{"formula": "orthorhombic CaPtGa", "sg": "No. 62", "xc": "r2SCAN meta-GGA", "ρ [g cm⁻³]": 8.52, "energy relative to competing phases [meV atom⁻¹]": -25, "cohesive energy per atom [eV atom⁻¹]": 4.52, "Fermi-level density of states [per eV per atom]": 0.55}
{"formula": "SrCdSn2O6", "sg": "R-3", "case": "bands: hse06, direction: fastest, kelvin: 300, field: 300, length: 50", "xc": "ensemble Monte Carlo (on r2SCAN's valleys corrected by HSE06)", "electron vd (300 kV/cm) [10⁷ cm/s]": 1.99, "electron ⟨E⟩ at 300 kV/cm [eV]": 0.195, "mean electron velocity over the first 50 nm of travel (E = 300 kV/cm) [10⁷ cm/s]": 1.87, "longitudinal electron mobility (∥ E, Monte Carlo) [cm2/V·s]": 170}
{"formula": "orthorhombic Cu2SiTe3", "sg": "No. 36", "case": "temperature: 900, bands: hse06, carriers: holes, doping: 19", "xc": "AMSET without the carriers' screening of phonons (r2SCAN's bands fitted to HSE06's, with spin-orbit coupling)", "p-type Seebeck coefficient S (10¹⁹ cm⁻³, 900 K, AMSET) [μV K⁻¹]": 409, "p-type PF_max (AMSET, 900 K) [μW/(cm K²)]": 40.6, "doping-optimised p-type AMSET power factor along the most favourable axis at 900 K [μW/(cm K²)]": 55.9, "p-type power factor anisotropy at 900 K (AMSET, best-axis peak over worst-axis value at the same doping)": 4.1}
{"formula": "hexagonal InP2N4", "sg": "No. 189", "case": "temperature: 300", "xc": "r2SCAN meta-GGA", "c-axis κ_lat at room temperature from first-principles Boltzmann transport (r²SCAN) [W/m-K]": 13.94}
{"formula": "monoclinic HfZrCu", "sg": "No. 12", "case": "(010) surface", "xc": "r2SCAN meta-GGA", "work function φ [eV]": 3.53}
{"formula": "hexagonal ScZr2B4C", "sg": "No. 194", "xc": "r2SCAN meta-GGA", "electrical resistivity at 300 K [μΩ-cm]": 12.6}
{"formula": "tetragonal Ag3AuIn2Ga2Te8", "sg": "No. 81", "xc": "r2SCAN+rVV10", "largest eigenvalue of κ_lat (r2SCAN, phonon BTE, T = 300 K) [W/m-K]": 0.59}
{"formula": "BaBS3", "sg": "P1", "xc": "r2SCAN+rVV10", "shear modulus G [GPa]": 13, "modulus of elasticity in tension [GPa]": 34}
{"formula": "tetragonal LaNi2Si2", "sg": "No. 139", "xc": "r2SCAN meta-GGA", "net spin moment [μB/atom]": 0.00}
{"formula": "cubic Nb6SnAs", "sg": "No. 210", "xc": "DFT-LDA", "compression modulus [GPa]": 195}
{"formula": "cubic OsAs3", "sg": "No. 204", "xc": "r2SCAN meta-GGA", "net spin moment [μB/atom]": 0.00}
{"formula": "triclinic BeCd2ZnAs8", "sg": "No. 2", "xc": "r2SCAN+rVV10", "compression modulus [GPa]": 57}
{"formula": "orthorhombic Ti3BeB5", "sg": "No. 51", "xc": "phonons alone in r2SCAN, at 300 K", "electron mean free path λ at room temperature (r2SCAN, with any SOC correction) [nm]": 17.1, "phonon contribution to the electrical resistivity at room temperature [μΩ-cm]": 8.62}
{"formula": "tetragonal zirconium germanate", "sg": "No. 141", "xc": "r2SCAN, at 300 K with vibrations", "vibrationally corrected r²SCAN volume at room temperature [Å³ per atom]": 11.86, "experiment": "ZrGeO4 (I41/a): volume = 10.41 Å³/atom (diffraction)"}
{"formula": "Sr2NiTaO6", "sg": "I4/m", "xc": "r2SCAN+U", "average volume per atom [Å³ per atom]": 12.1}
{"formula": "tetragonal Pb4MgSeS4", "sg": "No. 87", "xc": "r2SCAN+rVV10", "compression modulus [GPa]": 54}
{"formula": "hexagonal Sc2SeS", "sg": "No. 194", "xc": "r2SCAN meta-GGA", "shear modulus G [GPa]": 58, "modulus of elasticity in tension [GPa]": 146}
{"formula": "orthorhombic Zr2Se2S", "sg": "No. 70", "case": "(013) surface", "xc": "r2SCAN meta-GGA", "work function φ [eV]": 3.92}
{"formula": "cubic CrAl4", "sg": "No. 229", "xc": "r2SCAN meta-GGA", "net spin moment [μB/atom]": 0.00}
{"formula": "orthorhombic RbAg3Sc2Te5", "sg": "No. 63", "xc": "HSE06 hybrid DFT", "calculated electronic band gap [eV]": 1.38}
{"formula": "orthorhombic RbInI2", "sg": "No. 62", "xc": "r2SCAN+rVV10", "compression modulus [GPa]": 12}
{"formula": "orthorhombic FeGeO3F", "sg": "No. 38", "xc": "r2SCAN+U", "average volume per atom [Å³ per atom]": 10.3}
{"formula": "MoO(SO4)", "sg": "P21/m", "case": "temperature: 300", "xc": "Boltzmann equation in the hybrid HSE06", "mean relative phonon linewidth at room temperature (HSE06) [%]": 4.5, "coherence fraction κC/κL at room temperature (HSE06, BTE) [%]": 15.32}
{"formula": "hexagonal KTaO2", "sg": "No. 194", "case": "(10-10) surface", "xc": "r2SCAN meta-GGA", "surface energy σ [J/m²]": 1.09}